Computed values

Formula & Symmetry & Case & Method & Calculated energy band gap [eV] & experiment \\
\hline
CoHfGe2 & P4/nmm & under biaxial strain of +4.5% in the (110) plane, other dimensions fixed & DFT (r2SCAN) & 0.00 & - \\
ordered In0.4Ga0.2Al0.4P & I-4m2 & under +0.75% shear between [110] and [001] & HLE17 & 1.92 & - \\
Al2In5As4P3 & R3m & - & HISS+SOC & 1.26 & - \\
tetra-auricupride (CuAu) & - & under uniaxial strain of +1% in the [110] direction & hybrid DFT (HSE06) & 0.00 & - \\
Al2Ru & Fddd & under uniaxial strain of -1.5% in the [010] direction & HISS & 0.75 & unstrained Al2Ru (Fddd): band gap 0.3 eV (polycrystal, 95% dense, Arrhenius fit of resistivity above 500 K) \\
Hg2B & P-3m1 & - & hybrid DFT (HSE06) & 0.00 & - \\
ZnSn2PbS4 & Cm & - & DFT (PBEsol) & 0.70 & - \\
ZnRh2Ir & I4/mmm & - & hybrid DFT (HSE06) & 0.00 & - \\
Hg3PbS2Te2 & Amm2 & - & LAK & 0.65 & - \\
Pb4SSe2Te & P4/mmm & -1% biaxial strain in the (001) plane & AM05 & 0.00 & - \\
TiTa2C3 & I4/mmm & - & hybrid DFT (HSE06) & 0.00 & - \\
Co3Ge & Pm-3m & - & hybrid DFT (HSE06) & 0.00 & - \\
NbSr2O4 & I4/mmm & P = 5 GPa & HISS & 0.00 & - \\
AlAgSiSe4 & I-4 & - & PBEsol+SOC & 1.68 & - \\
AgAu4Hf & C2/m & - & DFT (PBEsol) & 0.00 & - \\
B19 MoRh & Pmma & +1.2% uniaxial strain along [010] & hybrid DFT (HSE06) & 0.00 & unstrained MoRh (phase not stated): band gap 0 eV (a metal, no gap) \\
GaPd3Ba2 & Pmm2 & lattice parameters set to Ba2Au3Ga values & r2SCAN+SOC & 0.00 & - \\
ordered Al0.5Ga1.5PBi & C2 & - & MS2 & 0.49 & - \\
Zn2GeSiSbP3 & P1 & - & DFT-LDA & 0.76 & - \\
GaTi3 & Pmmn & - & DFT-LDA & 0.00 & - \\
SrPbSe2 & P4/mmm & - & hybrid DFT (HSE06) & 1.32 & - \\
Cd3PbSe2Te2 & Cm & - & DFT (PBEsol) & 0.79 & - \\
ordered W1.5Mo0.5AlC & P3m1 & - & HSE03 & 0.00 & - \\
thorium nitride bromide (ThNBr) & P4/nmm & - & M05 & 4.94 & - \\